First-principles data

According to r2SCAN, Fe4C in Cmmm, #65 has a density of 7.36 g/cm³, an energy above competing phases of 145 meV/atom, a cohesive energy of 5.11 eV/atom and a states at Fermi level of 0.40 per eV per atom.
According to r2SCAN, NaCaNi2Ti8N12 in C2/m, #12 has a shear modulus of 87 GPa and a Young's modulus of 229 GPa.
According to r2SCAN+rVV10, Ru3Bi5 in P-1, #2 has a density of 10.15 g/cm³, an energy above competing phases of 51 meV/atom, a cohesive energy of 4.05 eV/atom and a states at Fermi level of 0.37 per eV per atom.
According to r2SCAN, Ba3B2 in I4/mmm, #139 (remark: the magnetic order is undecided) has a net magnetic moment of 0.1 μB/atom.
According to r2SCAN, La2NbAg in P4/nmm, #129 (remark: the magnetic order is undecided) has a net magnetic moment of 0.3 μB/atom.
According to r2SCAN+rVV10, Bi3SbTe6 in R-3m has a density of 7.30 g/cm³, an energy above competing phases of -1 meV/atom and a cohesive energy of 2.78 eV/atom.
At the r2SCAN level, BaZnAs2O5 in P-1, #2 shows a net magnetic moment of 0.0 μB/atom.
At the r2SCAN+U level, RbFeO2 in P42/ncm shows a largest atomic moment of 3.67 μB, a magnetisation of 0.00 T and a lead of parallel spins over the best other order of -311 meV per magnetic atom. In the lab, RbFeO2 (Pbca) shows an ordered moment of 3.925 μB (for Fe, neutron powder diffraction).